BLYP gives Ge4Se3S in Pm-3m a calculated band gap of 0.00 eV. In experiments on GeS0.25Se0.75 (alloy, Pnma), the band gap is 1.27 eV (nanostructure, diffuse reflectance).